Calculated properties

As measured, unstrained AlCl3 (C2/m) has a volume of 22.09 Å³/atom (diffraction). MACE-MPA-0+D3(BJ) (machine-learned potential) predicts that AlCl3 [C2/m] (-0.75% (001) biaxial strain) has a mean atomic volume of 22.7 A^3/atom.

r2SCAN+rVV10 gives CdSn3Zn2O6 [P4mm] a unit-cell edge length a of 3.914 Å, a cell parameter along the c axis of 13.04 Å, a calculated density of 5.779 g/cc and an average distance from each atom to its closest neighbor of 2.117 Å.